crystal	space group	system	theory	remark	result	experiment
Co₄Ga₃Nb	I4/mmm	-	WC	-	calculated band gap 0.0 eV	-
Sr2AgO2I	R-3m	-	vdW-DF	-	shear modulus (Hill average) 18.07 GPa; Young's modulus (Hill average) 47.67 GPa; elastic constant C11 73.58 GPa; elastic constant C12 32.98 GPa; elastic constant C13 25.67 GPa	-
Cu₄Pt₃	R3m	(0001)-plane biaxial strain: -2%	r2SCAN	-	density of states within about 0.2 eV of the Fermi level 0.409 states/eV per atom; energy relative to the unstrained cell 13.97 meV/atom; mean in-plane stress, positive in tension -8.758 GPa	-
AlGaIn₂O₆	Cm	+1% (010) biaxial strain, out-of-plane dimension fixed	mBJ	doubtful	hole mass (harmonic mean over directions) 3.863 m_e	-
C₆H₄ClNO₂	P1̄	under 1.5 GPa pressure	M08-HX	-	calculated band gap 6.8 eV	-
Ba₃Fe₂Se₉Sr	P3m1	under 3 GPa pressure	r2SCAN	not the ground state	density of states within about 0.4 eV of the Fermi level 0.479 states/eV per atom; largest spin moment on one atom 3.381 μB; spin polarisation near the Fermi level 0.62 %	-
Hf3Co4Al	R-3m	on the lattice of Hf3Ru4Al	v2-sregTM	-	net magnetic moment 0.4 μB per atom	-
ScCoCuSn	F-43m	-	r2SCAN	-	elastic constant C44 74.83 GPa; Poisson's ratio (Hill average) 0.329; longitudinal speed of sound in a polycrystal 5.119 km/s; transverse speed of sound in a polycrystal 2.583 km/s; elastic Debye temperature 347.0 K	-
Cs2InSb	P21/m	-1% uniaxial strain along [010]	revTPSS	-	hole mass (harmonic mean over directions) 1.190 m_e	-
NiO	Fm-3m	+0.8% biaxial strain in the (001) plane	r2SCAN	not the ground state	volume 9 Å³ per atom	unstrained NiO (Fm-3m): volume = 9.08 Å³/atom (diffraction)
AuIn2	Pnma	+2% biaxial strain in the (010) plane, other dimensions held	PET-MAD-S 1.6 (machine-learned potential)	-	energy relative to the unstrained cell 6.270 meV/atom; mean in-plane stress, positive in tension 2.118 GPa	-
AsBaPt₂	I4̄2d	-	PET-MAD-S 1.6 (machine-learned potential)	doubtful	volume 28 Å³ per atom	-
V3CAs	Cmcm	-	LDA	-	density of states within about 0.2 eV of the Fermi level 0.858 states/eV per atom	-
Bi3SbV4O16	P2	-1.6% biaxial strain in the (100) plane	PBEsol	doubtful	mean electron effective mass 1.38 electron masses	-
Cd₂PbSTe₂	Imm2	(001)-plane biaxial strain: +1.5%	PBEsol	-	calculated smallest direct gap 1.207 eV	-
Ag₂Cu₂Ni₃	C2/m	-	PBEsol	-	mean distance from the Ni site to its 12 nearest neighbours 2.528 Å	-